Computed values

Within HSE06, Sb₂SiO₅ [Cmc2₁] is found to have a computed least direct gap of 4.37 eV.
Within HSE06, Si clathrate VIII is found to have a computed least direct gap of 2.03 eV. When Si (Fd-3m) is measured, the smallest direct gap is 3.5 eV (single crystal, approximate).
Within HSE06, Cu₂Ge₂WSe₄S₄ [P4̄2m] is found to have a computed least direct gap of 1.76 eV and a computed band gap with spin-orbit coupling of 1.47 eV.
Ba₂(PO₄)I [P2₁/c] was studied in HSE06, where its computed least direct gap equals 5.52 eV.
Within HSE06, WMoSe₂S₂ [P6̄m2] is found to have a computed least direct gap of 1.47 eV and a computed band gap with spin-orbit coupling of 1.22 eV. As measured, WMoSe2S2 (alloy, P63/mmc) has an optical gap of 1.74 eV (nanostructure, UV-Vis absorbance).
Within HSE06, InGa₂Te₃ [C2/m] is found to have a computed least direct gap of 1.50 eV and a computed band gap with spin-orbit coupling of 1.44 eV.
Within HSE06, SrAs [Immm] is found to have a computed least direct gap of 1.20 eV and a computed band gap with spin-orbit coupling of 0.40 eV.
GaCr₂VO₆ [C2/c] was studied in HSE06, where its computed least direct gap equals 2.84 eV, its density equals 5.46 g/cm³ and its energy above competing phases equals 28 meV/atom.
Li₆Zn₄Si₃O₁₃ [P6₃] was studied in HSE06, where its computed least direct gap equals 5.19 eV, its density equals 3.66 g/cm³ and its energy above competing phases equals 26 meV/atom.
Ac₂Zr₂O₇ [Fd3̄m] was studied in HSE06, where its computed least direct gap equals 5.79 eV, its density equals 7.52 g/cm³ and its energy above competing phases equals -74 meV/atom.
R-Nb₂O₅ [C2/m] was studied in r²SCAN, where its computed least direct gap equals 3.35 eV. As measured, Nb2O5 (orthorhombic T-phase, Pbam) has a band gap of 3.42 eV (powder, UV-vis spectroscopy).
Cu₂CdSiO₄ [I4̄2m] was studied in HSE06, where its computed least direct gap equals 0.54 eV.
Within HSE06, SbSe₂ [C2/m] is found to have a computed least direct gap of 1.33 eV and a computed band gap with spin-orbit coupling of 1.17 eV.
Within HSE06, BiTiRuO₆ [P312] is found to have a computed least direct gap of 1.35 eV.
RbLiY2Ge2S6 [P21/m] was studied in r2SCAN+rVV10, where its computed least direct gap equals 1.82 eV.
Within HSE06, Cs2InGaSe4 [C2] is found to have a computed least direct gap of 3.25 eV and a computed band gap with spin-orbit coupling of 3.13 eV.